formula & symmetry & system & theory & remark & result & expt. \\
\hline
WMoTe4 & P21/m & neutral O interstitial, 24-atom cell & r²SCAN & - & N(E) within ~0.4 eV of E$_{F}$ 0.359 states/eV per atom & - \\
C14 Os$_{2}$Y & - & Hf$_{\mathrm{Y}}$, on 1 of 12 sublattice sites & r²SCAN & - & N(E) within ~0.4 eV of E$_{F}$ 0.865 states/eV per atom & - \\
Ge & Ia-3 & Sb substituting for Ge, 3.12% Sb & PBEsol & doubtful & N(E) within ~0.4 eV of E$_{F}$ 0.262 states/eV per atom & - \\
WMo3Co4 & P-6m2 & - & PBE & doubtful & N(E) within ~0.4 eV of E$_{F}$ 1.144 states/eV per atom; maximum local spin moment 0.555 μ_B & - \\
InGaNAs & R3m & O substituting for N, 1 in 7 & PBE & - & N(E) within ~0.4 eV of E$_{F}$ 0.100 states/eV per atom & - \\
CoNiSi$_{4}$ (cobalt nickel silicide) & P4/mmm & - & SCAN & - & N(E) within ~0.4 eV of E$_{F}$ 0.172 states/eV per atom & - \\
Zr-Re compound ZrRe$_{2}$ & P6$_{3}$/mmc & neutral V$_{\mathrm{Zr}}$, 36-atom supercell & PBEsol & doubtful: the average over energy may be far from the value at the Fermi level itself, and can even change the other way & N(E) within ~0.4 eV of E$_{F}$ 0.864 states/eV per atom & - \\
SrPbNb$_{2}$O$_{6}$ (strontium lead niobium oxide) & Fm$\bar{3}$m & - & rSCAN & - & N(E) within ~0.4 eV of E$_{F}$ 0.315 states/eV per atom & - \\
SnSi4C3Ge2 & P3m1 & Ga substituting for Si (site 4 of 4), 25% Ga & PBE+D3(BJ) & - & N(E) within ~0.4 eV of E$_{F}$ 0.141 states/eV per atom & - \\
Mg-Zn-In compound Mg$_{3}$ZnIn$_{2}$ & P$\bar{6}$2m & neutral B$_{\mathrm{i}}$, 36-atom supercell & RPBE & - & N(E) within ~0.4 eV of E$_{F}$ 0.393 states/eV per atom & - \\
Pd-Zn compound Pd$_{3}$Zn & P6$_{3}$/mmc & - & MS2 & doubtful & N(E) within ~0.4 eV of E$_{F}$ 0.837 states/eV per atom & - \\
CuZrSiAs & P4/nmm & - & PBEsol & - & N(E) within ~0.4 eV of E$_{F}$ 0.195 states/eV per atom & - \\
RuPdSi$_{4}$ (ruthenium palladium silicide) & R$\bar{3}$m & As$_{\mathrm{Si}}$ (10-fold site), with 25% arsenic & PBEsol & - & N(E) within ~0.4 eV of E$_{F}$ 0.367 states/eV per atom & - \\
Pd-Zn-Al compound PdZnAl$_{4}$ & I422 & Sn$_{\mathrm{Zn}}$, on 1 of 4 sublattice sites & PW91 & - & N(E) within ~0.4 eV of E$_{F}$ 0.323 states/eV per atom & - \\
Ca$_{2}$SnGe$_{2}$ (calcium tin germanide) & P4/mbm & - & PBEsol & - & N(E) within ~0.4 eV of E$_{F}$ 0.383 states/eV per atom & - \\
GeSi3C3Sn & P3m1 & Ga substituting for Ge, 1 in 4 & PBEsol & - & N(E) within ~0.4 eV of E$_{F}$ 0.152 states/eV per atom & - \\
Ti-Ta-W-Mo compound TiTaW$_{2}$Mo$_{4}$ & R$\bar{3}$m & - & r²SCAN & - & N(E) within ~0.4 eV of E$_{F}$ 0.582 states/eV per atom & - \\
L12 Pt$_{3}$Mn & Pm$\bar{3}$m & - & vdW-DF-cx & - & N(E) within ~0.4 eV of E$_{F}$ 0.825 states/eV per atom; spin polarization around the Fermi energy 28.98 %; maximum local spin moment 3.871 μ_B & ordered moment 3.6 μB (for Mn, 77 K, neutron diffraction with magnetization) \\
Th$_{4}$AsP$_{3}$ & Im$\bar{3}$m & - & r²SCAN & - & N(E) within ~0.4 eV of E$_{F}$ 0.647 states/eV per atom & - \\
Hf-Mn-Co-Ni compound HfMnCoNi & F$\bar{4}$3m & Fe$_{\mathrm{Co}}$, with 25% iron & LDA & - & N(E) within ~0.4 eV of E$_{F}$ 0.912 states/eV per atom; spin polarization around the Fermi energy -18.30 %; net spin magnetization integrated over the cell 15.98 μ_B; maximum local spin moment 2.908 μ_B & - \\
RhIrO4 & Cmmm & neutral O interstitial, 24-atom cell & PBEsol & - & N(E) within ~0.4 eV of E$_{F}$ 0.461 states/eV per atom & - \\
SnGe$_{5}$ (tin germanide) & Imm2 & +1.6% biaxial strain in the (100) plane ({110} of the parent cubic lattice) & LDA & - & N(E) within ~0.4 eV of E$_{F}$ 0.079 states/eV per atom & - \\
LuNi2B2C & I4/mmm & - & r²SCAN & doubtful: the average over energy may be far from the value at the Fermi level itself, and can even change the other way & N(E) within ~0.4 eV of E$_{F}$ 0.386 states/eV per atom & - \\
Pd-Al compound Pd$_{5}$Al$_{3}$ & Pbam & neutral V$_{\mathrm{Pd}}$ (next to 5 Al and 7 Pd), 32-atom supercell & RPBE & - & N(E) within ~0.4 eV of E$_{F}$ 0.326 states/eV per atom & - \\